Formula; Symmetry; System; Functional; Remark; Calculated energy band gap [eV]; experiment
monoclinic Cd2HgS2Se; Cm; -; HSE06@PBE; -; 1.15; -
PbSiCSn; Cm; -; MS2; -; 0.00; -
rhombohedral K3TeF; R-3m; -; PBE0; -; 4.15; -
tetragonal ordered In0.75Ga0.25Te(100) surface; I-42m; 16.4 Å thick film; r²SCAN; doubtful: so small a gap may close between the k-points; 0.07; -
beta-germanium nitride(0001) surface; -; 7.8 Å thick film; PBE; -; 0.63; -
orthorhombic ordered Sb2S1.5Se1.5; Pmn2_1; 2D sheet, 1L nanosheet; LDA; -; 0.96; Sb2S1.5Se1.5 (alloy, Pnma): band gap = 1.33 eV (nanostructure, optical absorption)
Ta2O5; Pmmn; (100) surface, 3.8 Å film; HSE06@PBE; -; 4.83; bulk Ta2O5 (orthorhombic): band gap = 4.1 eV
antimony; -; (0001) thin film, ~11 Å thick; PBE; -; 0.00; -
monoclinic Mg5CdSSe2Te3; Cm; -; PBE; -; 1.39; -
zinc-blende Si0.5Ge0.5(110) surface; -; 9.8 Å thick hydrogen-passivated film; WC; -; 1.09; Si0.5Ge0.5 (alloy, amorphous): optical gap = 1.43 eV (film, hydrogenated a-Si,Ge:H, about 50 at.% Ge, magnetron sputtered, Tauc plot)
orthorhombic ScTaGa2As2(110) surface; F222; 4.4 Å thick film; PBEsol; -; 0.00; -
tetragonal TiRuGe; P4/nmm; -; revPBE; -; 0.00; -